BaCuSeF (P4/nmm)
functional: BEEF-vdW
volume per atom: 21 Å³/atom

Bi7F11O5 (C2, No. 5)
functional: GGA-PBE
volume per atom: 16 Å³/atom
measured: volume 14.85 Å³/atom (293 K, diffraction)

F2S3SnSr2 (Pnma, No. 62)
functional: LAK
volume per atom: 22 Å³/atom
measured: volume 20.79 Å³/atom (diffraction)

pyrite-type manganese ditelluride
functional: r²SCAN0
volume per atom: 29 Å³/atom
measured: volume 27.89 Å³/atom (diffraction)

AlHLiO5P (P-1, No. 2)
functional: revPBE
volume per atom: 10 Å³/atom
measured: volume 8.90 Å³/atom (diffraction)

Ga3Sc5 (P63/mcm, No. 193)
functional: rVV10
volume per atom: 21 Å³/atom

defect chalcopyrite cadmium indium telluride
functional: vdW-DF2
volume per atom: 40 Å³/atom
measured: volume 34.10 Å³/atom (diffraction)

livingstonite HgS8Sb4
functional: rVV10
volume per atom: 25 Å³/atom
measured: volume 24.23 Å³/atom (diffraction)

BeTe (F-43m)
functional: GGA-PBEsol
volume per atom: 22 Å³/atom

tin niobate (C2/c, No. 15)
functional: vdW-DF-cx
volume per atom: 13 Å³/atom
measured: volume 12.87 Å³/atom (diffraction)

GdIn3 (Pm-3m, No. 221)
functional: MACE-MPA-0 (a learned potential that was trained on PBE), at its own relaxed structure and not DFT's
volume per atom: 25 Å³/atom

manganese germanium diarsenide (I-42d, No. 122)
functional: HSE06
volume per atom: 24 Å³/atom

B2 AlPd
functional: optB86b-vdW
volume per atom: 14 Å³/atom

corundum-type Mg4O9Ta2
functional: vdW-DF2
volume per atom: 11 Å³/atom
measured: volume 10.82 Å³/atom (diffraction)

β-nickel monoaluminide
functional: revPBE+D3
volume per atom: 11 Å³/atom
measured: volume 11.96 Å³/atom (diffraction)

B12Ga3IK3S12Sm (P6322, No. 182)
functional: vdW-DF3-opt2
volume per atom: 21 Å³/atom
measured: volume 21.05 Å³/atom (293 K, diffraction)

orthorhombic LaGaO3 (Pnma)
functional: BEEF-vdW
volume per atom: 12 Å³/atom
measured: volume 11.74 Å³/atom (diffraction)

hafnium tin carbide MAX phase (P63/mmc, No. 194)
functional: GGA-PBEsol
volume per atom: 17 Å³/atom

Cs2ZnGe3Se8 (P212121)
functional: PBE+D3
volume per atom: 30 Å³/atom
measured: volume 30.14 Å³/atom (293 K, diffraction)

USi3 (Pm-3m)
functional: rVV10
volume per atom: 17 Å³/atom
measured: volume 16.36 Å³/atom (diffraction)

MnO4Pb2 (P-421c, No. 114)
functional: rVV10
volume per atom: 16 Å³/atom
measured: volume 14.98 Å³/atom (diffraction)

B2 LuPd
functional: r²SCAN
volume per atom: 20 Å³/atom
measured: volume 20.04 Å³/atom (diffraction)

spinel manganese thiochromite
functional: HSE06
volume per atom: 19 Å³/atom
measured: volume 18.45 Å³/atom (diffraction)

defect chalcopyrite HgGa2S4 (I-4)
functional: rVV10
volume per atom: 23 Å³/atom
measured: volume 22.21 Å³/atom (diffraction)